First-principles data

At the PET-OMat-S (machine-learned potential) level, Cr1 N2 W1 (P-3m1, No. 164) shows a volume per atom of 9.4 Å³/atom.
According to rev-vdW-DF2, In4NAsSb2 (R3m) has a volume per atom of 29.4 Å³/atom.
At the DFT (PBE) level, Ga2AlN3 (Cc) shows a volume per atom of 11.4 Å³/atom.
According to DFT (r2SCAN), Au1 Li2 Sb1 (F-43m, No. 216) has a volume per atom of 17.5 Å³/atom. In experiments on it, the volume is 16.71 Å³/atom (diffraction).
According to AM05, bcc Ta (at 10 GPa) has a volume per atom of 16.8 Å³/atom. In experiments on Ta (Im-3m) at ambient pressure, the volume is 18.06 Å³/atom (diffraction).
At the PW91 level, Fe (Fm-3m, No. 225) (remark: doubtful) shows a volume per atom of 10.3 Å³/atom. Experiment gives it a volume of 11.58 Å³/atom (diffraction).
According to DFT (LDA), Ga2 Ge2 Te5 (P-3m1, No. 164) has a volume per atom of 25.8 Å³/atom.
According to DFT (r2SCAN), NaCl-type BaSe has a volume per atom of 37.1 Å³/atom. As measured, BaSe (Fm-3m) has a volume of 35.94 Å³/atom (diffraction).
At the DFT (LDA) level, ordered In0.5Ga0.5Se (I4/mcm, No. 140) shows a volume per atom of 23.5 Å³/atom.
At the DFT (LDA) level, O2 Se1 Sr1 W1 (P4/mmm, No. 123) shows a volume per atom of 16.2 Å³/atom.
At the PET-MAD-S 1.6 (machine-learned potential) level, marcasite-type RuTe2 (Pnnm) (+2.4% uniaxial strain along [100]) shows a volume per atom of 23.4 Å³/atom. When unstrained RuTe2 (Pnnm) is measured, the volume is 22.66 Å³/atom (diffraction).
At the DFT (PBE) level, CdSb (Pbca) (+1% biaxial strain in the (001) plane) shows a volume per atom of 30.6 Å³/atom. In experiments on unstrained CdSb (Pbca), the volume is 28.46 Å³/atom (diffraction).
According to DFT (r2SCAN), Si2 Ti1 V1 (Pmm2, No. 25) (+1.2% biaxial strain in the (010) plane) has a volume per atom of 13.8 Å³/atom.
At the PBE+D3(BJ) level, Nb1 P1 S4 (I-4, No. 82) shows a volume per atom of 23.4 Å³/atom.
At the DFT (r2SCAN) level, ordered Cd0.5Zn0.5O (P3m1, No. 156) shows a volume per atom of 14.0 Å³/atom.
At the DFT (PBEsol) level, Sc2AlN3 (P-3m1) (-1.6% uniaxial strain along [0001]) shows a volume per atom of 10.1 Å³/atom.
At the DFT (LDA) level, pyrite-type PdSe2 (started as Pbca) shows a volume per atom of 18.9 Å³/atom. Measurements on PdSe2 (Pbca) find a volume of 21.20 Å³/atom (diffraction).
At the SevenNet-l3i5 (machine-learned potential) level, Cd2 Ge2 Sr1 (I4/mmm, No. 139) shows a volume per atom of 24.9 Å³/atom. As measured, Cd2 Ge2 Sr1 (I4/mmm) has a volume of 24.18 Å³/atom (diffraction).
At the PET-MAD-S 1.6 (machine-learned potential) level, Sn6S3SeTe2 (C2/m) shows a volume per atom of 27.8 Å³/atom.
According to DFT (PBE), β-Ge3N4 (-2% uniaxial strain along [0001]) has a volume per atom of 12.5 Å³/atom.
According to PET-OMat-S (machine-learned potential), Ga1 N1 (P63/mmc, No. 194) (at 10 GPa) has a volume per atom of 10.9 Å³/atom. In the lab, Ga1 N1 (P63mc) at ambient pressure shows a volume of 11.52 Å³/atom (diffraction).
At the DFT (PBEsol) level, Al1 Bi2 O6 Sc1 (P4/mmm, No. 123) shows a volume per atom of 11.8 Å³/atom.
According to DFT (PBE), MgAg4Cd2Sn (R-3m) has a volume per atom of 20.0 Å³/atom.
According to PET-MAD-S 1.6 (machine-learned potential), HfWO5 (Pmn21) (at 16 GPa) has a volume per atom of 13.1 Å³/atom.